Simulation summary

We ran DFT-PBEsol on a sheet of HfZrSe4 (+1% biaxial strain in its plane) and found that its orientationally averaged effective hole mass (harmonic average) is 0.168 m₀, its E_strain is 1.994 meV atom⁻¹ and its avg. in-plane σ_2D (tension > 0) is 0.814 N/m.
In experiments on BiSbO4 (C2/c), the highest zone-centre phonon is 783 cm⁻¹ (powder, Raman). When BiSbO4 (Cmmm) is calculated with DFT (r2SCAN) (remark: without LO-TO splitting), the maximum zone-center phonon frequency (no LO-TO splitting) is 716 cm-1.
When CoAg (Pm-3m, #221) is calculated with DFT-PBEsol, the average volume per atom is 13.7 Å3/atom.
When WAs (P63mc, #186) is calculated with RPBE, the calculated energy gap is 0.00 eV.
We ran PBEsol+D3 on ordered In1.5Ga0.5AsBi (P-4m2, #115) (remark: without LO-TO splitting) and found that its maximum zone-center phonon frequency (no LO-TO splitting) is 208 cm-1.
Measurements on unstrained LaPt5 (P6/mmm) find a volume of 18.42 Å³/atom (diffraction). We ran SevenNet-l3i5 (machine-learned potential) on LaPt5 (P6/mmm, #191) (-1.5% (0001) biaxial strain) and found that its average volume per atom is 18.8 Å3/atom.
When EuFe6Al6 (Immm, #71) is calculated with PBE+U, the magnetic moment is 0.25 Bohr magnetons per atom.
We ran DFT-PBEsol on Co2Pd2Mn (R3m, #160) (+1.2% (0001) biaxial strain) and found that its a is 2.700 Å, its c lattice constant is 30.90 Å, its density is 9.847 g/cm3, its mean nearest-neighbor separation is 2.504 Å, its minimum first-shell distance around Co is 2.402 Å and its longest Co–X distance (X = first-shell neighbor) is 2.700 Å.
When ordered CdTe0.5Se0.5 (Cm, #8) is calculated with vdW-DF-cx, the calculated energy gap is 0.58 eV.
Experimentally, InP (P63mc) has a hole mass of 0.81 m_e (nanostructure, along c, magneto-photoluminescence up to 29 T). When wurtzite InP (P63mc) (-3% biaxial strain in the (11-20) plane, other dimensions held) is calculated with DFT-PBEsol, the orientationally averaged effective hole mass (harmonic average) is 0.192 m₀, the E_strain is 24.86 meV atom⁻¹ and the average in-plane normal stress (+ tensile, − compressive) is -5.368 GPa.
When ordered Al0.5Ga0.5P (P-4m2, #115) is calculated with GFN1-xTB (tight binding), the average volume per atom is 21.9 Å3/atom.
When RuNi6Al (P4/mmm) (-0.8% uniaxial strain along [110]) is calculated with DFT-PBE, the DOS within ~0.2 eV of E_F is 1.085 states/eV per atom, the spin polarisation near the Fermi level is -19.23 %, the largest on-site spin moment is 1.289 μ_B, the E_strain is 0.338 meV atom⁻¹ and the uniaxial tensile stress (negative in compression) is -1.030 GPa.
When K3Ta2NbO9 (P4/mmm, #123) (-1% (110) biaxial strain) is calculated with MACE-MPA-0 (machine-learned potential), the E_strain is 2.878 meV atom⁻¹ and the average in-plane normal stress (+ tensile, − compressive) is -3.556 GPa.
We ran DFT-PBE on L10-ordered MnGa and found that its average volume per atom is 13.5 Å3/atom.
When SrPbSn2Se6 (P4/mmm, #123) (keeping the BaPbSn2Se6 lattice) is calculated with DFT-PBE, the DOS within ~0.2 eV of E_F is 0.436 states/eV per atom.
We ran EAM (force field) on Fe2Co3Pt7Ni2 (P4mm, #99) and found that its incompressibility is 222 GPa.
When ordered Hg0.5Cd0.5S (P3m1, #156) is calculated with DFT-PBE, the density is 5.912 g/cm3, the mean nearest-neighbor separation is 2.575 Å, the a is 4.220 Å, the c lattice constant is 6.870 Å and the average of the 4 shortest interatomic distances from the Cd site is 2.569 Å.
When calcium thioaluminate (CaAl2S4) (Fd-3m, #227) is calculated with DFT (LDA), the electron band mass is 0.51 m₀.
When LaScHf2O7 (C2/c, #15) (C2 atomic arrangement with 33% mixed pairs) is calculated with DFT (r2SCAN) (remark: doubtful: it includes the strain energy of another functional's geometry), the formation energy is -3.72 eV/atom.
We ran DFT (LDA) on cobalt(II) aluminate (CoAl2O4) (Fd-3m, #227) (under uniaxial strain of -1.2% in the [110] direction) (remark: doubtful) and found that its orientationally averaged effective hole mass (harmonic average) is 3.799 m₀.
We ran PW91 on BiSb3Pb4O14 (R-3m, #166) (keeping the BiSb3Sn4O14 lattice) and found that its calculated min. direct gap is 1.270 eV.
When RuNiCo2 (P4/mmm, #123) is calculated with LAK (remark: doubtful), the formation energy is -0.02 eV/atom.
When NiCo2S4 (Fd-3m) is calculated with DFT-PBEsol, the average volume per atom is 13.9 Å3/atom.
When C54 titanium disilicide (Fddd, #70) (+3% [001] uniaxial strain, lateral dimensions fixed) is calculated with DFT-PBE (remark: doubtful), the E_strain is 14.73 meV atom⁻¹.
We ran DFT-PBE on PtPdNi2 (C2/m) and found that its DOS within ~0.2 eV of E_F is 1.436 states/eV per atom, its ⟨v_F⟩ is 2.619 10⁵ m/s, its spin polarisation near the Fermi level is -68.58 % and its largest on-site spin moment is 0.808 μ_B.
We ran MS2 on CdIn2GeO6 (R3) (remark: doubtful: it includes the strain energy of another functional's geometry) and found that its formation energy is -1.63 eV/atom.
We ran DFT-PBEsol on Fe3PtNi4 (P4/mmm, #123) (under uniaxial strain of +1% in the [001] direction) and found that its magnetic moment is 1.41 Bohr magnetons per atom.
We ran DFT (LDA) on Rb2Mg5Sn3 (I4/mmm, #139) (remark: doubtful) and found that its DOS within ~0.2 eV of E_F is 0.208 states/eV per atom.
When Sr2ZrRuO6 (I4/m) (-4.5% biaxial strain in the (001) plane, other dimensions held) is calculated with DFT (r2SCAN) (remark: doubtful), the E_strain is 73.05 meV atom⁻¹.
When ordered W0.75Mo0.25O3 (P4mm, #99) (+2% (001) biaxial strain) is calculated with DFT-PBEsol, the average in-plane normal stress (+ tensile, − compressive) is 9.053 GPa.
We ran DFT (LDA) on GeSi2O6 (C222, #21) and found that its a is 5.111 Å, its unit-cell parameter b is 8.985 Å, its c lattice constant is 5.646 Å, its density is 2.880 g/cm3 and its mean nearest-neighbor separation is 1.621 Å.
When ordered Ge0.625Si0.375 (Cm, #8) is calculated with Tersoff (force field), the average volume per atom is 21.6 Å3/atom.